DFT results

compound; symmetry; system; theory; remark; result; lab value
Mo5B2Si; Fmmm; indium substitutional on silicon (In_Si), 1 in 4; GGA-PBE; -; average DOS within approximately ±0.4 eV of the Fermi level 0.618 states/eV per atom; -
ZrTi4N5; I4/m; vanadium substitutional on titanium, 1 in 16; r2SCAN meta-GGA; -; average DOS within approximately ±0.4 eV of the Fermi level 0.420 states/eV per atom; -
R-Nb2O5; C2/m; (100) surface, 19.4 Å film; GGA-PBE; -; surface energy γ 0.63 J m⁻²; -
rock-salt AgCl; Fm-3m; (001) surface, 13.6 Å film; r2SCAN meta-GGA; -; ionization potential (IP) 5.63 eV; AgCl (Fm-3m): ionisation energy 7.55 eV (UPS)
HfTaSe4; P-3m1; niobium substitutional on tantalum (Nb_Ta), 1 in 4; r2SCAN+rVV10; -; average DOS within approximately ±0.4 eV of the Fermi level 0.329 states/eV per atom; -
LaScBiAlO6; R3; -; GW (G0W0@PBE); -; calculated electronic band gap 3.62 eV; -
CoPdNi; P3m1; neutral nickel monovacancy (V_Ni), 27-atom cell, from the pure elements; GGA-PBEsol; -; formation energy E_f 1.78 eV; -
SrGa2H2; P-3m1; -; MS2; -; average DOS within approximately ±0.2 eV of the Fermi level 0.049 states/eV per atom; -
Hf2Sn2S3Se5; Pm; neutral Se vacancy (site 4 of 5), 24-atom cell; r2SCAN meta-GGA; -; calculated occupied-unoccupied gap 0.000 eV; -
CdAl2SnSb4; Cm; (010) surface, 4.5 Å film; GGA-PBEsol; -; CBM depth below vacuum 4.07 eV; -
PdPtTe4; C2/m; -; GGA-PBEsol; -; "average DOS within approximately ±0.4 eV of the Fermi level 0.442 states/eV per atom; orientationally averaged unscreened plasma frequency 4.550 eV; orientationally averaged ρλ figure of merit 17.10 10⁻¹⁶ Ω m²"; -
ScSbS3; -; Pb substituting for Sc in a sheet, 25% Pb; GGA-PBE; doubtful: the moment doesn't fit the electron count, so bands are partly filled on this k-mesh; "net spin magnetisation per cell 0.555 μB; highest spin moment of any atom 0.101 μB"; -
Sn2S3Se; Ima2; neutral H interstitial, 24-atom cell, from the pure elements; PET-MAD-S 1.6+D3(BJ) (machine-learned potential); -; formation energy E_f 0.22 eV; -
In2GaAlSb4; Pm; -; GGA-PBE; -; "unit-cell parameter a 7.861 Å; unit cell dimension b 4.551 Å; c lattice constant 7.882 Å"; -
NiSi; Pmmn; -; DFT-LDA; -; volume per atom 11.0 Å³ per atom; NiSi (Pnma): volume 12.09 Å³/atom (diffraction)
B1 ZrN; -; -; PW91; -; average DOS within approximately ±0.4 eV of the Fermi level 0.337 states/eV per atom; -
Mo6IrAu; Pm-3; indium substitutional on gold (In_Au), 1 in 4; GGA-PBE; -; "unit-cell parameter a 5.030 Å; mean distance between the dopant and its 12 nearest neighbours 2.842 Å; relative change in volume per atom 0.354 %"; -
2H-Ag(0001) slab; -; 14.5 Å film; WC; -; work function φ 4.53 eV; Ag (Fm-3m): work function 4.74 eV
CdZnTe2; R3m; (11-20) surface, 6.8 Å film; PBE0@PBE; -; calculated lowest direct bandgap 2.990 eV; -
HfZr3O8; I-42m; neutral interstitial zirconium (Zr_i), 24-atom cell; HSE06@PBE; -; "calculated largest gap near EF 3.483 eV; calculated occupied-unoccupied gap 1.158 eV"; -
Li2MgMn3O8; R-3m; neutral lithium monovacancy (V_Li), 28-atom cell; GGA-PBE; -; "mean outward displacement of first-shell atoms from the defect site 0.047 Å; maximum atomic displacement in the host lattice 0.067 Å"; -
WMoSi4; C2/m; (100) surface, 7.9 Å film; GGA-PBE; -; surface energy γ 2.34 J m⁻²; -
Pt3NiAl6; P3m1; palladium substitutional on platinum (Pd_Pt) (site 2 of 3), 1 in 9; GGA-PBE; doubtful: it includes the strain energy of another functional's geometry; substitution energy 0.59 eV; -
antifluorite Ca2Si(111) slab; -; 16.6 Å film; GGA-PBE; doubtful: it includes the strain energy of another functional's geometry; surface energy γ 0.50 J m⁻²; -
Mo3Fe3N; Fd-3m; neutral iron monovacancy (V_Fe) (12-fold site), 28-atom cell, from the pure elements; r2SCAN+rVV10; "not the ground state; doubtful: it includes the strain energy of another functional's geometry"; formation energy E_f 1.09 eV; -
zincblende GeC; -; aluminum substitutional on germanium (Al_Ge), 1 in 16; r2SCAN+D3(BJ); doubtful: it includes the strain energy of another functional's geometry; substitution energy 0.14 eV; -
WGe; P213; P substituting for Ge, 25% P; PW91; -; average DOS within approximately ±0.4 eV of the Fermi level 0.586 states/eV per atom; -
LiYAlSi2; Imm2; (100) surface, 8.1 Å film; GGA-PBE; doubtful; average DOS within approximately ±0.2 eV of the Fermi level 0.309 states/eV per atom; -
Ga4AlP5(11-20) slab; R3m; 7.7 Å film; HSE06 hybrid DFT; -; ionization potential (IP) 5.88 eV; -
monoclinic Cu2GeS3; Cc; -; GGA-PBE; -; "unit-cell parameter a 6.492 Å; unit cell dimension b 11.31 Å; c lattice constant 6.535 Å; D_calc 4.335 g/cc; average nearest-neighbor distance ⟨dNN⟩ 2.275 Å; angle β between the conventional lattice vectors a and c 109.2 deg"; a = 6.439, b = 11.316, c = 6.416 Å (powder XRD, on the paper's own axes), density 4.36 g/cm³
Ge3Si3N8; P-6; neutral interstitial copper atom (Cu_i), 28-atom cell, from the pure elements; GGA-PBE; -; formation energy E_f 3.77 eV; -
Mg5ZnCdSe7; Imm2; neutral selenium monovacancy (V_Se) (site 2 of 7), 28-atom cell; r2SCAN meta-GGA; -; "mean outward displacement of first-shell atoms from the defect site -0.260 Å; maximum atomic displacement in the host lattice 1.129 Å"; -